formula	symmetry	system	method	remark	result	experiment
ZnMnSrP	P4/nmm, #129	-	PBEsol+DMFT	-	maximum dynamically screened moment of a d shell in the paramagnetic state 1.557 μ_B; largest instantaneous d-shell moment m_inst 2.405 μ_B; quasiparticle mass renormalisation 3.116	-
NiCu4Pt2Rh	I4/mmm, #139	biaxially strained by -0.5% in the (001) plane	r2SCAN	-	average volume per atom 13 Å3/atom	-
Na2ScSbSe4	P2/m	-	PET-OMat-S (machine-learned potential)	-	average volume per atom 25 Å3/atom	-
ordered Mg2PdGa0.5Al0.5	P-6, #174	-	PBEsol	-	E_form -0.5 eV atom⁻¹	-
Pb3CoSrBa	Fddd, #70	-	PBE	-	largest on-site spin moment 1.420 μ_B	-
Al10RhCuNi8	I4/mmm, #139	biaxially strained by +1.5% in the (001) plane	r2SCAN	-	a 4.123 angstrom; cell parameter along the c axis 28.55 angstrom; volumetric mass density 6.199 g/cm3; mean nearest-neighbour (NN) spacing 2.494 angstrom; distance from nickel to the closest atom in its first coordination shell 2.482 angstrom; largest Ni–ligand distance in the first coordination shell 2.502 angstrom	-
Al2Ga2Sc3N7	R3m, #160	ε_[11-20] = +2.4%, uniaxial	HSE06	-	computed energy gap 1.8 eV	-
Ag2MgGeTe4	P1, #1	-	AM05	doubtful: it includes the strain energy of another functional's geometry	E_form -0.2 eV atom⁻¹	-
Ga2In3Na3N6	P-6, #174	-	r2SCAN	-	a 7.182 angstrom; cell parameter along the c axis 4.535 angstrom; volumetric mass density 5.221 g/cm3; mean nearest-neighbour (NN) spacing 2.029 angstrom	-
Pd4Au	Immm, #71	-	PET-OMat-S (machine-learned potential)	-	E_form 0.0 eV atom⁻¹	-
HfZr4Zn5	P4/mmm	-	PET-OMat-S (machine-learned potential)	-	B0 106 GPa	-
CoLaGe3	I4mm, #107	+2% (001) biaxial strain, out-of-plane dimension fixed	PBEsol	-	density of states N(E) averaged over approximately EF ± 0.2 eV 0.404 states/eV per atom; strain energy 10.80 meV per atom; average in-plane normal stress (+ tensile, − compressive) 4.682 GPa	-
IrSbTe	Pmn21, #31	-	optB88-vdW	-	computed energy gap 0.0 eV	-
Al2Mn5	R-3m, #166	-	r2SCAN	-	density of states N(E) averaged over approximately EF ± 0.2 eV 0.829 states/eV per atom; spin polarization near EF 60.43 %; largest on-site spin moment 2.777 μ_B	-
Fe3MnHf4	P4/mmm, #123	-	PET-OMat-S (machine-learned potential)	-	E_form -0.3 eV atom⁻¹	-
NiTaSrAs2	I-4m2, #119	-	PBEsol	-	average volume per atom 20 Å3/atom	-
ZnPb3S4	P-43m, #215	-	LMBJ	-	me* 0.42 m₀	-
TiNi6Ge6	P6/mmm	-	PBEsol+DMFT	-	computed energy gap 0.0 eV	-
GdCsS2	R-3m, #166	-	HSE06	-	average volume per atom 30 Å3/atom	volume = 29.41 Å³/atom (293 K, diffraction)
NiPt2Fe	P4/mmm, #123	biaxially strained by +0.75% in the (001) plane	rMS-RPBEl	-	average volume per atom 13 Å3/atom	-
Ni2PdFe2Mn	Pmmm, #47	-	SevenNet-l3i5 (machine-learned potential)	not the ground state	E_form -0.1 eV atom⁻¹	-
InSeF	C2/m	-	rev-vdW-DF2	-	E_form -1.4 eV atom⁻¹	-
Cs2SCl2Br4	I4/mmm	-	HSE06	-	average volume per atom 35 Å3/atom	-
IrCoRuNb	F-43m, #216	-	HSE06	-	magnetic moment per atom 0.8 μ_B/atom	-